Q: What does r2SCAN+rVV10 give for Cd₅Se₄S (P3m1)?
A: The bulk modulus B0 is 55 GPa.

Task: estimate the a search for hops corrected in HSE06 (with a learned potential, which alone relaxed some or all structures) result for manganese(II) orthovanadate (P4₃32) (ion: Cu, by: interstitial, directions: 1).
Answer: copper interstitial migration energy along the most favorable pathway (HSE06) 1.56 eV

Task: estimate the GGA-PBEsol result for TaPt3 (Pm-3m).
Answer: V/N 15.4 Å^3/atom
In the lab, TaPt3 (Pmmn) shows a volume of 15.39 Å³/atom (diffraction).

Task: estimate the r²SCAN result for Pd₃GeSi₂ (P2₁/c).
Answer: formation energy -0.48 eV atom⁻¹